Computed values

Calculations on Na3AgS2 (space group Ibam, No. 72) (+0.5% (001) biaxial strain) with GGA-PBEsol yield a longest S–neighbour distance in the first coordination sphere of 2.360 angstrom and a strain component in the direction normal to (001) of -0.502 %.

Calculations on Ga5AlPAs5 (space group P3m1, No. 156) (uniaxially strained by +0.5% along [1-100]) with GGA-PBE yield an average Poisson strain of -0.104 %.

Calculations on chalcopyrite CuGaSe2 (space group I-42d) (-0.5% uniaxial strain along [001]) with PBEsol+D3(BJ) yield a min. optical phonon freq. at Γ (imag. as negative) of 52.41 1/cm.

Calculations on BePdF6 (space group R-3) with revPBE yield a mh* (harmonic average over directions) of 3.170 m₀.

Calculations on Sb2S3 (space group C2/m) (-3% uniaxial strain along [100]) with SevenNet-0+D3(BJ) (machine-learned potential) yield a strain energy of 3.044 meV atom⁻¹ and a σ_uniaxial (tensile > 0) of -1.429 GPa.

Calculations on CuAu-type MgIn (-2% (110) biaxial strain) with GGA-PBE yield a min. optical phonon freq. at Γ (imag. as negative) of 122.0 1/cm.

With GGA-PBE, we obtain for ordered SnS0.5Te0.5 (space group P4/mmm, No. 123) (pressurized to 1 GPa) (remark: without LO-TO splitting) an ω_max(Γ) of 103 1/cm.

With SevenNet-l3i5 (machine-learned potential), we obtain for TiVN2 (space group Pmm2, No. 25) a B0 of 283 GPa.

In experiments on unstrained Zr0.5Ti0.5O2 (alloy, Pbcn), the band gap is 3.65 eV (diffuse reflectance at room temperature). With HSE06+D3(BJ), we obtain for ordered Zr0.5Ti0.5O2 (space group Pmn21, No. 31) (under +2.25% shear between [100] and [010]) a calculated Eg^dir of 5.061 eV.

Experiment gives Ti3Sn (Cmcm) a = 5.87, b = 10.37, c = 4.76 Å (93 K, powder X-ray diffraction, on the paper's own axes). Experiment gives unstrained Ti3Sn (P63/mmc) a density of 6 g/cm³. Calculations on Ti3Sn (space group Cmcm, No. 63) (+2% (010) biaxial strain) with GGA-PBE yield a lattice constant a of 5.888 angstrom, a b lattice parameter of 10.19 angstrom, a lattice constant c of 4.841 angstrom, a density of 6.000 g/cc, an average nearest-neighbor distance of 2.909 angstrom and a minimum distance from Ti to its nearest neighbors of 2.898 angstrom.

With GGA-PBEsol, we obtain for Zr2CN (space group Pmmm, No. 47) a volume of 12 Å³ per atom.

Calculations on Pb2ZrTiO6 (space group P4/mmm) (at 4.5 GPa) with GGA-PBEsol yield a volume of 13 Å³ per atom.

With GFN1-xTB (tight binding), we obtain for simple cubic elemental tin an elastic stiffness c11 of 263.0 GPa, an elastic stiffness c12 of 3.88 GPa and an elastic stiffness c44 of -2.50 GPa.

Calculations on Zr2N2S (space group P63/mmc, No. 194) (uniaxially strained by -3% along [1-100]) with DFT-LDA yield an average Poisson strain of 1.071 %.

In the lab, BN (hexagonal (h-BN), P63/mmc) shows a smallest direct gap of 6.45 eV (film, doped, 300 K, photocurrent excitation spectroscopy). With PBE0@PBE, we obtain for h-boron nitride (ε_biax = +2.4% in the (0001) plane, all other strains zero) a calculated Eg^dir of 5.338 eV.

When unstrained InGaO3 (β-Ga2O3 type, C2/m) is measured, the band gap is 3.3 eV (approximate). Calculations on InGaO3 (space group R3c, No. 161) (+3% (0001) biaxial strain) with AM05 yield a calculated electronic band gap of 1.3 eV.

Calculations on ordered Si0.5Ge0.5 (space group C2/c, No. 15) with GGA-PBEsol (remark: doubtful) yield an average electron effective mass of 0.26 m₀.

Calculations on Ga2Al5As7 (space group C2, No. 5) (-3% (100) biaxial strain) with GFN1-xTB (tight binding) yield a strain energy of 12.09 meV atom⁻¹ and a direction-averaged in-plane stress σip (positive for tension) of -2.993 GPa.

With PET-OMAD-S (machine-learned potential), we obtain for KBiHf2O6 (space group Amm2, No. 38) (+1.6% (001) biaxial strain) a strain energy of 6.333 meV atom⁻¹ and a direction-averaged in-plane stress σip (positive for tension) of 4.480 GPa.

Calculations on Pt3TeSe5 (space group P3m1) (+2.4% biaxial strain in the (0001) plane, other dimensions held) with TPSS yield an electronic DOS in a window of about ±0.2 eV centered on the Fermi energy of 0.336 states/eV per atom.

Calculations on CdHgSeTe (space group Pmm2) with r²SCAN yield an E_f of -0.4 eV per atom.

Calculations on YLuO3 (space group P3m1) (P3m1 order with 33% unlike pairs) with GGA-PBE yield an E_f of -3.5 eV per atom.

With GFN1-xTB (tight binding), we obtain for GeSi2 (space group Imma, No. 74) a mh* (harmonic average over directions) of 0.213 m₀.

With GGA-PBEsol, we obtain for fluorite-type Al2Au (remark: without LO-TO splitting) an ω_max(Γ) of 266 1/cm.